We ran r2SCAN+rVV10 on tetragonal GaKSe<sub>2</sub> (I-4m2) and found that its volume is 25.7 Å³ per atom.
When Sn2AsTe (R-3m) is calculated with r2SCAN+rVV10, the volume is 28.4 Å³ per atom.
We ran DFT (r2SCAN) on Y2Pd2O5 (P42/m) and found that its volume is 12.4 Å³ per atom.
When monoclinic N<sub>6</sub>ScTa<sub>3</sub> (C2/m) is calculated with DFT (r2SCAN), the volume is 13.5 Å³ per atom.
When LaYbAsTe (P4/mmm) is calculated with r2SCAN+rVV10, the volume is 29.9 Å³ per atom.
When Mo2O7Y2 (Fd-3m) is measured, the volume is 12.17 Å³/atom (diffraction). When tetragonal Mo<sub>2</sub>O<sub>7</sub>Y<sub>2</sub> (I4<sub>1</sub>/a) is calculated with r2SCAN+U, the volume is 12.4 Å³ per atom.
When cubic FeIrSc<sub>2</sub> (Fm-3m) is calculated with DFT (r2SCAN), the volume is 16.6 Å³ per atom.
When Ca4(CN2)N2 (Pnma) is calculated with hybrid DFT (HSE06), the volume is 15.6 Å³ per atom.
In experiments on As2Se3 (P21/c), the volume is 25.62 Å³/atom (diffraction). We ran r2SCAN+D4 on monoclinic arsenic triselenide and found that its volume is 28.9 Å³ per atom.
We ran DFT (r2SCAN) on UPdSn (F-43m) and found that its volume is 24.9 Å³ per atom.
When tetragonal BaPdS<sub>4</sub>Sn (I4/mcm) is calculated with DFT (r2SCAN), the volume is 27.9 Å³ per atom.
When cubic molybdenum(III) oxide (Ia-3) is calculated with r2SCAN+U, the volume is 12.4 Å³ per atom.
When tetragonal OPt<sub>2</sub>S (P-4m2) is calculated with HSEsol, the volume is 15.0 Å³ per atom.
We ran DFT (r2SCAN) on tetragonal Ba<sub>2</sub>Cl<sub>2</sub>H<sub>5</sub>KLi<sub>2</sub> (I4/mmm) and found that its volume is 18.3 Å³ per atom.
We ran DFT (r2SCAN) on rhombohedral Al<sub>8</sub>Mn<sub>5</sub> and found that its volume is 14.5 Å³ per atom.
We ran DFT (r2SCAN) on hexagonal AgPbSc<sub>6</sub> (P-6m2) and found that its volume is 22.7 Å³ per atom.